DFT results

r2SCAN run on PdNi4Y (F-43m, cubic) finished: magnetic moment = 0.32 μ_B/atom
r2SCAN run on WMnRu2 (Fm-3m) finished: magnetic moment = 1.19 μ_B/atom
r2SCAN+rVV10 run on ULi3Te4 (P2/c, monoclinic) finished: magnetic moment = 0.00 μ_B/atom
r2SCAN+U run on Sn2PuTlCl8 (P-1, triclinic) finished: magnetic moment = 0.42 μ_B/atom
r2SCAN+U run on CoZn2Rb3F9 (P-3m1, trigonal) finished: magnetic moment = 0.00 μ_B/atom
r2SCAN run on Na3Eu2B3O9 (Amm2, orthorhombic) finished: magnetic moment = 0.00 μ_B/atom
r2SCAN run on TiRb6F12 (R-3, rhombohedral) finished: magnetic moment = 0.11 μ_B/atom
r2SCAN run on Zn4VTi (P4/mmm, tetragonal) finished: magnetic moment = 0.00 μ_B/atom
r2SCAN run on Cr4W3V2 (P-3m1, trigonal) finished: magnetic moment = 0.00 μ_B/atom
r2SCAN run on SnIrCoSc (F-43m, cubic) finished: magnetic moment = 0.00 μ_B/atom
r2SCAN run on AgCuS2O8 (R-3, rhombohedral) finished: magnetic moment = 0.17 μ_B/atom
r2SCAN+U run on MnCo2Na3O6 (C2/m, monoclinic) finished: magnetic moment = 0.00 μ_B/atom
r2SCAN+U run on NpGa2Cl6 (P4_2/mnm, tetragonal) finished: magnetic moment = 0.00 μ_B/atom
r2SCAN+U run on NiCuF5 (P-1, triclinic) finished: magnetic moment = 0.29 μ_B/atom
r2SCAN run on InCe3Li3S8 (R-3m, rhombohedral) finished: magnetic moment = 0.00 μ_B/atom
r2SCAN run on Cu2Ni9Mn (P4/mmm, tetragonal) finished: magnetic moment = 0.74 μ_B/atom
r2SCAN run on Mn2NiS4 (Fd-3m, cubic) finished: magnetic moment = 0.86 μ_B/atom
r2SCAN+rVV10 run on ZrEuI6 (C2/c, monoclinic) finished: magnetic moment = 0.88 μ_B/atom
r2SCAN+rVV10 run on Sn3CoTe (P2_1, monoclinic) finished: magnetic moment = 0.02 μ_B/atom
r2SCAN+rVV10 run on UCuBi2S6 (R3, rhombohedral) finished: magnetic moment = 0.10 μ_B/atom
r2SCAN+U run on ZnCuAs2O7 (P2_1/c, monoclinic) finished: magnetic moment = 0.00 μ_B/atom
r2SCAN run on Ni2Ti4O (Fd-3m, cubic) finished: magnetic moment = 0.44 μ_B/atom
r2SCAN+rVV10 run on AgTlKBr6 (C2, monoclinic) finished: magnetic moment = 0.00 μ_B/atom
r2SCAN run on Ru3FeTa4 (I4/mmm, tetragonal) finished: magnetic moment = 0.30 μ_B/atom
r2SCAN+U run on GaFeF5 (C2/m, monoclinic) finished: magnetic moment = 0.00 μ_B/atom
r2SCAN+rVV10 run on CsNpSiS4 (P-1) finished: magnetic moment = 0.00 μ_B/atom
r2SCAN+U run on FeGa(BO3)2 (R-3) finished: magnetic moment = 0.00 μ_B/atom
r2SCAN run on AlCo4Y (P-6m2, hexagonal) finished: magnetic moment = 0.91 μ_B/atom; vs measured: AlCo4Y (alloy, P6/mmm): saturation moment per atom 0.7 μB (4 K, magnetisation to 9 T)
r2SCAN run on RbMg(CO3)2 (C2/c) finished: magnetic moment = 0.10 μ_B/atom
r2SCAN run on Pd3CoFe (P2_1/m, monoclinic) finished: magnetic moment = 1.24 μ_B/atom
r2SCAN+U run on VSb3P4O16 (Pm, monoclinic) finished: magnetic moment = 0.08 μ_B/atom
r2SCAN run on Pu2Os3Si (R-3m) finished: magnetic moment = 1.33 μ_B/atom